First-principles data

| Compound | Symmetry | experimental value | Method | Result |
|---|---|---|---|---|
| Cr2 O12 S3 | R-3 | - | HSEsol | spin moment of Cr 2.41 μB |
| Cl3 Cr1 | C2/m | Cl3 Cr1 (hexagonal): ordered moment = 2.7 μB (for Cr, neutron diffraction) | r²SCAN+D4 | spin moment of Cr 2.70 μB |
| delafossite PdCrO2 | - | ordered moment = 2.2 μB (delafossite, single crystal, for Cr, 2 K, single-crystal neutron diffraction) | HSE06 | spin moment of Cr 2.42 μB |
| C6 Cr23 | Fm-3m | - | rev-vdW-DF2 | spin moment of Cr 0.00 μB |
| Cr2SiO4 | Fddd | - | revPBE | spin moment of Cr 2.75 μB |
| A15 Cr3Ga | - | - | vdW-DF2 | spin moment of Cr 0.00 μB |
| A15 Cr3Ir | - | - | revPBE+D3 | spin moment of Cr 0.88 μB |
| L12-ordered CrPt3 | - | ordered moment = 2.88 μB (for Cr, polarized neutron diffraction), ordered moment = 0.27 μB (Cu3Au (L1_2) type, for Pt, 298 K, antiparallel to Cr moment, neutron diffraction) | optB88-vdW | spin moment of Cr 2.77 μB; spin moment of Pt 0.05 μB |
| Cr1 P4 | C2/c | - | rev-vdW-DF2 | spin moment of Cr 0.00 μB |
| spinel CdCr2S4 | Fd-3m | ordered moment = 3 μB (normal cubic spinel, single crystal, for Cr, 2 K, SQUID magnetometry) | r²SCAN+rVV10 | spin moment of Cr 2.79 μB |
| zircon-type YCrO4 | - | - | RPBE | spin moment of Cr 0.76 μB |
| ureyite (NaCrSi2O6) | - | ordered moment = 2.3 μB (for Cr) | optB86b-vdW | spin moment of Cr 2.35 μB |